hexagonal close-packed Al, ε = +1.6% along [0001], all other strain components zero by OFR2 (remark: doubtful: the k-mesh, or the interpolation on it, may be too coarse) → elastic strain energy 2.708 meV atom⁻¹, uniaxial stress (tension positive) 2.814 GPa
cubic diamond (C) by PET-OMat-S (machine-learned potential) → bulk modulus K 424 GPa [experiment: bulk modulus = 442 GPa (diamond)]
Ni5Co [P4/mmm], under biaxial strain of +0.5% in the (001) plane by PET-OMat-S (machine-learned potential) → mean atomic volume 10.8 Å³/atom
Sn2Sc6C [P-3m1] by r2SCAN (remark: doubtful: the average over energy may be far from the value at the Fermi level itself, and can even change the other way) → density of states within about 0.2 eV of the Fermi energy 1.201 states/eV per atom
Ru2SrS6 [P-31m] by r2SCAN (remark: doubtful: the gap is so narrow that the bands may be crossed or inverted) → computed band gap 0.03 eV
Hf3CdC2 [P63/mmc], +2.4% biaxial strain in the (11-20) plane by r2SCAN → density of states within about 0.4 eV of the Fermi energy 0.336 states/eV per atom, mean in-plane stress σ_∥ (positive = tensile) 6.932 GPa
C3H5N9 [P-1] by evGW0@r2SCAN → computed smallest direct gap 6.977 eV
BaAs2O6 [C2/c], -0.75% [001] uniaxial strain by r2SCAN → mean atomic volume 14.2 Å³/atom
AuPtMo [Cmmm] by PBEsol → mean atomic volume 15.6 Å³/atom
1T-SnS2 by GW (G0W0 from PBE) → computed smallest direct gap 2.785 eV [experiment: smallest direct gap = 2.88 eV (optical measurement)]
epsilon-Ti2N [P42/mnm], -3% uniaxial strain along [001] by r2SCAN → average strain perpendicular to the loading direction 0.624 %
LaSbS [P4/nmm] by PBEsol (remark: doubtful) → RI at 589 nm 2.406, absorption index k at 589 nm 1.737